DFT results

With PET-OMat-S (machine-learned potential), we obtain for neutral Co_{Fe} in MnFe2Co2Ni7 (space group P-4m2) (relative to the pure elements, supercell of 48 atoms) an E_f of 0.35 eV.
With r2SCAN, we obtain for a (0 1 0) slab of K2TlBr3 (space group Immm) (d_slab = 9.8 Å) a surface energy per unit area of 0.12 J/m².
Calculations on a (1 0 0) slab of CoPt (space group P4/nmm) (d_slab = 10.7 Å) with r2SCAN yield a ⟨d_NN⟩ of 2.467 Å, a height difference between the highest and lowest nuclei in the film of 9.459 Å and a smallest interatomic separation of 2.339 Å.
With HSE06, we obtain for SrMnSi (space group P4/nmm) a density of states N(E) averaged over approximately E_F ± 0.2 eV of 0.422 states/eV per atom, a spin polarisation in the vicinity of the Fermi level of -4.12 % and a largest local spin magnetic moment μ_spin of 3.510 μB.
With PET-MAD-S 1.6 (machine-learned potential), we obtain for YRh2As2 (space group P4/nmm) a lowest zone-centre optic mode frequency (negative when imaginary) of 62.06 cm-1.
As measured, ZrSe2 (P-3m1) has an ionisation energy of 6.12 eV (single crystal, (001) face, photoemission). With HSE06+D3, we obtain for a 2D sheet of zirconium(IV) selenide (ZrSe2) (space group P63mc) (2 layers thick) an E_vac − E_VBM of 6.18 eV.
With r2SCAN, we obtain for the (110) surface of Ti6C3N2 (space group C2/m) (4.3 Å film) a surface energy per unit area of 2.97 J/m².
With AM05, we obtain for the (11-20) surface of ScNbN2 (space group P63/mmc) (4.6 Å film) a calculated band gap of 0.00 eV.